DFT results

When K2ZnTe2 (Ibam) is measured, the band gap is 3.0 eV (powder, optical). G0W0@HSE06 predicts that K₂ZnTe₂ [I4/mmm] (start: HSE06) has a min. Eg^dir (G0W0, HSE06 start) of 4.91 eV and an excess of the smallest direct quasiparticle bandgap over the fundamental one in one-shot GW from HSE06 of 0.46 eV.
G0W0@HSE06 predicts that La₂MnH₇ [R-3m] (start: HSE06) has a min. Eg^dir (G0W0, HSE06 start) of 2.16 eV and an excess of the smallest direct quasiparticle bandgap over the fundamental one in one-shot GW from HSE06 of 0.19 eV.
G0W0@HSE06 predicts that KBiCl2F6 [P63/mmc] has a min. Eg^dir (G0W0, HSE06 start) of 5.98 eV and an excess of the smallest direct quasiparticle bandgap over the fundamental one in one-shot GW from HSE06 of 0.00 eV.
G0W0@HSE06 gives LiTiPtGa [F-43m] (start: HSE06) a min. Eg^dir (G0W0, HSE06 start) of 1.90 eV and an excess of the smallest direct quasiparticle bandgap over the fundamental one in one-shot GW from HSE06 of 0.43 eV.
G0W0@HSE06 predicts that Sr₂OsH₆ [Fm-3m] has a min. Eg^dir (G0W0, HSE06 start) of 4.53 eV and an excess of the smallest direct quasiparticle bandgap over the fundamental one in one-shot GW from HSE06 of 0.02 eV.
G0W0@HSE06 predicts that KTlTeCl₆ [P312] (start: HSE06) has a min. Eg^dir (G0W0, HSE06 start) of 4.67 eV and an excess of the smallest direct quasiparticle bandgap over the fundamental one in one-shot GW from HSE06 of 0.51 eV.
G0W0@HSE06 predicts that KRuO₄F [R3] has a min. Eg^dir (G0W0, HSE06 start) of 4.94 eV and an excess of the smallest direct quasiparticle bandgap over the fundamental one in one-shot GW from HSE06 of 0.07 eV.
Experimentally, BaBi2O6 (P-31m) has an optical gap of 1.93 eV (diffuse reflectance). G0W0@HSE06 gives BaBi₂O₆ [P-31m] a min. Eg^dir (G0W0, HSE06 start) of 3.68 eV and an excess of the smallest direct quasiparticle bandgap over the fundamental one in one-shot GW from HSE06 of 0.04 eV.
G0W0@HSE06 gives CsH₇ [P2₁3] (start: HSE06) a min. Eg^dir (G0W0, HSE06 start) of 6.47 eV and an excess of the smallest direct quasiparticle bandgap over the fundamental one in one-shot GW from HSE06 of 0.01 eV.
G0W0@HSE06 gives Y₂Te₂S [R-3m] (start: HSE06) a min. Eg^dir (G0W0, HSE06 start) of 2.17 eV and an excess of the smallest direct quasiparticle bandgap over the fundamental one in one-shot GW from HSE06 of 0.62 eV.
G0W0@HSE06 gives Ba7O2(O2)5 [I4mm] a min. Eg^dir (G0W0, HSE06 start) of 3.44 eV and an excess of the smallest direct quasiparticle bandgap over the fundamental one in one-shot GW from HSE06 of 0.13 eV.
G0W0@HSE06 predicts that LiAlS₂ [I-42d] (start: HSE06) has a min. Eg^dir (G0W0, HSE06 start) of 5.73 eV and an excess of the smallest direct quasiparticle bandgap over the fundamental one in one-shot GW from HSE06 of 0.00 eV.
G0W0@HSE06 gives SrOsO₄(OH)₂ [P1] (start: HSE06) a min. Eg^dir (G0W0, HSE06 start) of 4.26 eV and an excess of the smallest direct quasiparticle bandgap over the fundamental one in one-shot GW from HSE06 of 0.03 eV.
G0W0@HSE06 predicts that TaRuSb [F-43m] has a min. Eg^dir (G0W0, HSE06 start) of 2.15 eV and an excess of the smallest direct quasiparticle bandgap over the fundamental one in one-shot GW from HSE06 of 1.12 eV.
G0W0@HSE06 predicts that Li₂MgTiO₄ [I-4m2] has a min. Eg^dir (G0W0, HSE06 start) of 4.55 eV and an excess of the smallest direct quasiparticle bandgap over the fundamental one in one-shot GW from HSE06 of 0.07 eV.
G0W0@HSE06 gives Cs₂H₁₇ [P3] (start: HSE06) a min. Eg^dir (G0W0, HSE06 start) of 5.81 eV and an excess of the smallest direct quasiparticle bandgap over the fundamental one in one-shot GW from HSE06 of 0.09 eV.
G0W0@HSE06 gives Rb₂LiVS₄ [Fddd] a min. Eg^dir (G0W0, HSE06 start) of 3.46 eV and an excess of the smallest direct quasiparticle bandgap over the fundamental one in one-shot GW from HSE06 of 0.00 eV.
G0W0@HSE06 gives rock-salt CaTe [Fm-3m] (start: HSE06) a min. Eg^dir (G0W0, HSE06 start) of 4.43 eV and an excess of the smallest direct quasiparticle bandgap over the fundamental one in one-shot GW from HSE06 of 1.22 eV.
G0W0@HSE06 predicts that K₄Ca₂Sb₂Te [I4/mmm] (start: HSE06) has a min. Eg^dir (G0W0, HSE06 start) of 2.93 eV and an excess of the smallest direct quasiparticle bandgap over the fundamental one in one-shot GW from HSE06 of 0.12 eV.
G0W0@HSE06 predicts that Sc₂TiO₂S₂ [P6₃/mmc] (start: HSE06) has a min. Eg^dir (G0W0, HSE06 start) of 1.03 eV and an excess of the smallest direct quasiparticle bandgap over the fundamental one in one-shot GW from HSE06 of 0.00 eV.
As measured, Ba2OTe (P4/nmm) has an optical gap of 3.0 eV (approximate value). G0W0@HSE06 gives Ba₂OTe [P4/nmm] a min. Eg^dir (G0W0, HSE06 start) of 3.45 eV and an excess of the smallest direct quasiparticle bandgap over the fundamental one in one-shot GW from HSE06 of 0.00 eV.
G0W0@HSE06 predicts that Li₃LaBi₂ [P-3m1] (start: HSE06) has a min. Eg^dir (G0W0, HSE06 start) of 1.26 eV and an excess of the smallest direct quasiparticle bandgap over the fundamental one in one-shot GW from HSE06 of 0.87 eV.
G0W0@HSE06 predicts that KIO [Cmcm] has a min. Eg^dir (G0W0, HSE06 start) of 3.85 eV and an excess of the smallest direct quasiparticle bandgap over the fundamental one in one-shot GW from HSE06 of 0.30 eV.
G0W0@HSE06 gives Rb2Au2ZnAs2 [C2/m] (start: HSE06) a min. Eg^dir (G0W0, HSE06 start) of 3.01 eV and an excess of the smallest direct quasiparticle bandgap over the fundamental one in one-shot GW from HSE06 of 0.02 eV.